CdCN2 (R-3m): theory against experiment

Lattice constant a. Calculations give 3.562 Å with rev-vdW-DF2, 3.556 Å with r2SCAN meta-GGA, 3.535 Å with DFT (PBEsol) and 3.578 Å with HSE06 hybrid DFT. Experiment gives 3.532 Å (diffraction).

Volume. Calculations give 12.59 Å³/atom with DFT-LDA, 13.46 Å³/atom with revTPSS, 13.75 Å³/atom with MACE-MPA-0 (machine-learned potential), 14.39 Å³/atom with vdW-DF2, 13.58 Å³/atom with optB88-vdW, 13.39 Å³/atom with rev-vdW-DF2, 13.23 Å³/atom with vdW-DF-cx, 13.68 Å³/atom with DFT (PBE), 13.13 Å³/atom with N12, 13.23 Å³/atom with TM, 13.31 Å³/atom with r2SCAN meta-GGA, 13.1 Å³/atom with r2SCAN+D3(BJ)-ATM, 13.33 Å³/atom with HSE06 hybrid DFT and 13.11 Å³/atom with DFT (PBEsol). Experiment gives 13.10 Å³/atom (diffraction).

Lattice constant c. Calculations give 14.53 Å with HSE06 hybrid DFT, 14.53 Å with DFT (PBEsol), 14.58 Å with r2SCAN meta-GGA and 14.62 Å with rev-vdW-DF2. In the lab it is 14.555 Å (diffraction).